Benchmark for USb2O6 (C2/m)

Volume. Calculations give 15.28 Å³/atom with rVV10, 15.18 Å³/atom with MACE-MPA-0+D3(BJ) (machine-learned potential), 14.82 Å³/atom with PET-MAD-S 1.6+D3(BJ) (machine-learned potential), 15.31 Å³/atom with r2SCAN, 14.67 Å³/atom with r2SCAN+U+rVV10, 16.31 Å³/atom with PBE, 14.87 Å³/atom with r2SCAN+D4, 14.79 Å³/atom with PET-OMat-S+D3(BJ) (machine-learned potential), 14.51 Å³/atom with HSE06+D3(BJ), 14.81 Å³/atom with r2SCAN+D3(BJ) and 14.67 Å³/atom with r2SCAN+rVV10. Experiment gives 14.96 Å³/atom (diffraction).